{"compound": "BiS₂", "space_group": "#4", "method": "HSE06+D3(BJ)", "volume [Å³ per atom]": 22.5}
{"compound": "RbLiMgS₂", "space_group": "#119", "method": "LAK", "volume [Å³ per atom]": 23.3}
{"compound": "Cu5InGe", "space_group": "P4/mmm", "method": "DFT (PBEsol)", "volume [Å³ per atom]": 14.0}
{"compound": "In₂GaAlP₃Sb", "space_group": "#8", "method": "hybrid DFT (HSE06)", "volume [Å³ per atom]": 25.0}
{"compound": "SrGaAlTe₄", "space_group": "#125", "method": "optB88-vdW", "volume [Å³ per atom]": 33.8}
{"compound": "Mg₂Ni₃In", "space_group": "#166", "method": "DFT (LDA)", "volume [Å³ per atom]": 14.4}
{"compound": "Ti₄AlSb", "space_group": "#2", "method": "PET-OMAD-S (machine-learned potential)", "volume [Å³ per atom]": 16.9}
{"compound": "Cu2Si", "space_group": "P4/nmm", "method": "DFT (r2SCAN)", "volume [Å³ per atom]": 12.7}
{"compound": "TaNbWMo", "space_group": "#139", "method": "r²SCAN+SOC", "volume [Å³ per atom]": 16.7}
{"compound": "Li₃N", "space_group": "#221", "system": "+3% uniaxial strain parallel to [001]", "method": "DFT (r2SCAN)", "volume [Å³ per atom]": 14.9, "lab value": "unstrained Li3N (P6/mmm): volume 11.36 Å³/atom (diffraction)"}
{"compound": "L21 NbRu₂Ga", "method": "PET-OMAD-S (machine-learned potential)", "volume [Å³ per atom]": 14.4}
{"compound": "WRh₂Ni", "space_group": "#139", "method": "PET-OMat-S (machine-learned potential)", "volume [Å³ per atom]": 13.7}